First-principles data

At the LDA level, Sc2CrH6(111) [Fm-3m, no. 225] (film thickness 15.0 Å) shows a conduction band minimum below the vacuum level of 2.74 eV. According to r2SCAN+rVV10, the (100) surface of HfTiNiSi2 [I-4m2] (3.8 Å film) has a conduction band minimum below the vacuum level of 3.39 eV. According to HLE17, BaYNO(110) [Pca2_1, no. 29] (film thickness 10.9 Å) has a conduction band minimum below the vacuum level of 1.14 eV. According to AM05, SrAl2TiO6(001) [C2/c, no. 15] (film thickness 8.3 Å) has a conduction band minimum below the vacuum level of 3.17 eV. According to r2SCAN, a 2D form of ZrSSe (remark: doubtful) has a conduction band minimum below the vacuum level of 5.09 eV. At the HISS level, a sheet of GeS [P63mc] (3 layers) (remark: doubtful) shows a conduction band minimum below the vacuum level of 6.29 eV. Measurements on GeS (Pnma) find an electron affinity of 4.11 eV (photoemission ionisation energy minus band gap). According to r2SCAN, PbSnS2(010) [C2/m, no. 12] (film thickness 16.4 Å) (remark: doubtful: the cells may differ in a second way, such as a distortion that only some of them made, so their differences needn't come from the stated change) has a conduction band minimum below the vacuum level of 3.42 eV. At the r2SCAN level, InGaNAs(010) [Cm, no. 8] (film thickness 5.5 Å) shows a conduction band minimum below the vacuum level of 4.30 eV. According to LDA, CdZn2Te3(100) [Cmc2_1, no. 36] (film thickness 13.1 Å) has a conduction band minimum below the vacuum level of 4.03 eV. According to r2SCAN+SOC, the (101) surface of scheelite SrWO4 [I41/a] (4.9 Å film) has a conduction band minimum below the vacuum level of 1.58 eV. At the HSE06 level, K3InBr4(100) [I4/mmm, no. 139] (film thickness 9.8 Å) shows a conduction band minimum below the vacuum level of 1.68 eV. At the vdW-DF2 level, CdZn4S3Se2(100) [I-4m2, no. 119] (film thickness 7.8 Å) shows a conduction band minimum below the vacuum level of 4.40 eV. According to HSE06, CaZnAs(001) [C2/m, no. 12] (film thickness 12.7 Å) has a conduction band minimum below the vacuum level of 2.34 eV. At the AM05 level, the (11-20) surface of KCaSbI6 [P312] (11.8 Å film) shows a conduction band minimum below the vacuum level of 4.09 eV. At the HSE06 level, BaScTe3(110) [C2/m, no. 12] (film thickness 11.0 Å) shows a conduction band minimum below the vacuum level of 2.62 eV. At the r2SCAN level, Nb2Te3(110) [P2_1/m, no. 11] (film thickness 9.5 Å) shows a conduction band minimum below the vacuum level of 3.64 eV. According to r2SCAN+rVV10, the (010) surface of YCuSTe [P21/c] (11.0 Å film) has a conduction band minimum below the vacuum level of 4.69 eV. At the rev-vdW-DF2 level, CsHgTlCl6(11-20) [P312, no. 149] (film thickness 3.4 Å) shows a conduction band minimum below the vacuum level of 4.43 eV. According to optB88-vdW, the (111) surface of ceria (CeO2) (film thickness 6.2 Å) has a conduction band minimum below the vacuum level of 5.31 eV. As measured, CeO2 (Fm-3m) has an electron affinity of 4 eV (from conduction band minimum versus vacuum). At the HSE06 level, AgBGeO4(100) [I-4, no. 82] (film thickness 9.7 Å) shows a conduction band minimum below the vacuum level of 2.90 eV. According to r2SCAN+rVV10, the (100) surface of CdHgOSe [Pca21] (6.7 Å film) has a conduction band minimum below the vacuum level of 4.79 eV. At the LDA level, the (010) surface of Al2Te3 [Cc] (19.0 Å film) shows a conduction band minimum below the vacuum level of 3.96 eV. At the TM level, In2Al3P2As3(100) [C2, no. 5] (film thickness 4.5 Å) shows a conduction band minimum below the vacuum level of 4.55 eV. At the LDA level, the (010) surface of Sc2Se3 [P21/m] (13.3 Å film) shows a conduction band minimum below the vacuum level of 4.71 eV.